DFT results

Measurements on Cu2SiS3 (Cc) find a band gap of 2.56 eV (powder). We ran GW (G0W0@r²SCAN) on orthorhombic Cu2SiS3 in Cmc21, orthorhombic and found that its calculated band gap Eg is 1.98 eV. We ran HSE on tetragonal BaWO4 and found that its calculated band gap Eg is 6.23 eV. In the lab, unstrained NbSe2 (2H, P63/mmc) shows a band gap of 0 eV (a metal, no gap). We ran HSE06+D3(BJ) on 2H-NbSe2 (sheared by +3% between the [1-100] and [0001] axes) and found that its calculated band gap Eg is 0.00 eV. When tetragonal Li2AcBSe4 in I-42m, tetragonal is calculated with r²SCAN, the calculated band gap Eg is 1.76 eV.